Within r²SCAN+rVV10, trigonal Se (P3221) (-1.5% uniaxial strain along [11-20]) (remark: doubtful: it relaxed to a cell whose proportions differ from the given one's by over 8%) is found to have a computed electronic band gap of 1.0 eV. Measurements on unstrained Se (P3121) find a band gap of 1.74 eV.
Within DFT (PBEsol), Ti2TaWAl8 (Imm2) is found to have a computed electronic band gap of 0.0 eV.
NaBiF2Cl2 (P4mm) was studied in PBE+D3, where its computed electronic band gap equals 2.8 eV.
InGa3P4 (Amm2) was studied in PBEsol0, where its computed electronic band gap equals 2.3 eV.
Within DFT (PBEsol), sodium niobate (R3m) (+2.4% biaxial strain parallel to (0001)) is found to have a computed electronic band gap of 2.3 eV. In the lab, unstrained NaNbO3 (Pbcm) shows a band gap of 3.26 eV.
3R-molybdenum diselenide was studied in r²SCAN0, where its computed electronic band gap equals 2.0 eV. Experimentally, MoSe2 (R3m) has an optical gap of 1.54 eV (nanostructure, 1 layer, photoluminescence).
Within PBE0@PBE, InAl2N3 (Cmc2_1) (+2% biaxial strain parallel to (001)) is found to have a computed electronic band gap of 3.8 eV.
A sheet of TiMoTe4 was studied in HSE06 hybrid DFT, where its computed electronic band gap equals 0.0 eV.
Ga2AlN3 (Cm) was studied in AM05, where its computed electronic band gap equals 2.7 eV. As measured, Ga2AlN3 (alloy, P63mc) has a band gap of 4.09 eV (film, photoluminescence peak).
Within DFT (PBE), CdZn2O3 (P3m1) (remark: doubtful: the gap is so narrow that the bands may be crossed or inverted) is found to have a computed electronic band gap of 0.0 eV.
sodium octafluoroprotactinate(V) (I4/mmm) ([001] axis strained uniaxially by -1.2%) was studied in r²SCANh, where its computed electronic band gap equals 6.1 eV.
empressite (AgTe) was studied in HSE06@PBE, where its computed electronic band gap equals 0.8 eV. Experimentally, AgTe (Pnma) has a band gap of 0.73 eV (orthorhombic).
Within HSE06@PBE, GeSiO4 (P321) is found to have a computed electronic band gap of 5.9 eV.
ScAlN2 (P3m1) (lattice fixed to that of InAlN2) was studied in DFT (PBEsol), where its computed electronic band gap equals 2.9 eV.
Within HSE06 hybrid DFT, Sn2OF2 (C2/m) (+1.6% biaxial strain in the (100) plane, other dimensions held) is found to have a computed electronic band gap of 3.4 eV.
Within HSE06@PBE, Be3CdO4 (Pm) is found to have a computed electronic band gap of 3.4 eV.